Computed values

Calculations on U3WO9(OH)3 (R3, no. 146) with r²SCAN+U yield an atomic volume of 13 Å³/atom. With r2SCAN meta-GGA, we obtain for CdTa2O6 (Aea2) a formation enthalpy of -2.7 eV atom⁻¹. Calculations on copper aluminum telluride (Pmc2_1, no. 26) with HSEsol yield a formation enthalpy of -0.5 eV atom⁻¹. Calculations on Zr2MnCo4Sn (R-3m, no. 166) with r2SCAN meta-GGA yield an atomic volume of 15 Å³/atom. With r2SCAN meta-GGA, we obtain for Mn4O3 (P-42m, no. 111) a maximum on-site magnetic moment of 3.70 Bohr magnetons, a magnetisation μ0M of 0.00 T and a magnetic energy difference ΔE = E_other − EFM (lowest-energy other order) of -382.1 meV per magnetic atom. Calculations on TaCo3Ir (Cmmm, no. 65) with r²SCAN with spin-orbit coupling in second variation yield a μ_orb of the most magnetic atom (r2SCAN) of 0.083 Bohr magnetons. With DFT (PBEsol), we obtain for K4(CO3)(O2) (P2_1/m, no. 11) a formation enthalpy of -1.5 eV atom⁻¹. With r2SCAN meta-GGA, we obtain for HfTaBe2B2 (P6_3/mmc, no. 194) a calculated bandgap of 0.0 eV. With HSE06+D3, we obtain for LuBi3O4Se2 (Cm, no. 8) a calculated lowest direct bandgap of 2.05 eV, a density ρ of 9.31 g/cm3 and an E_hull (compound itself excluded from the hull) of 15 meV atom⁻¹. Calculations on vanadium(II) oxide (P6_3/mmc, no. 194) with r²SCANh yield a calculated bandgap of 3.1 eV. Calculations on Lu3CuSiS7 (P6_3, no. 173) with DD-r²SCANH with spin-orbit coupling yield a DD-r²SCANH Eg(min. direct) − Eg(fundamental) of 0.00 eV. Calculations on NaCaVO4 (Cmcm, no. 63) with r2SCAN meta-GGA yield an atomic volume of 14 Å³/atom. In the lab, NaCaVO4 (Cmcm) shows a volume of 13.80 Å³/atom (diffraction). With r2SCAN meta-GGA, we obtain for CaNi2CuIn2 (P6/mmm, no. 191) a density ρ of 7.03 g/cm3, an atomization energy per atom of 3.57 eV atom⁻¹ and a density of states at the Fermi level of 0.615 per eV per atom. Calculations on Ra2ScNbO6 (I4/mmm, no. 139) with r2SCAN meta-GGA yield a magnetic moment of 0.0 μB/atom. With HSE06 hybrid DFT, we obtain for CuMg2AlSe4 (I-42m, no. 121) a calculated bandgap of 2.7 eV. Calculations on V2W15P3 (Amm2) with r2SCAN meta-GGA yield an atomic volume of 15 Å³/atom.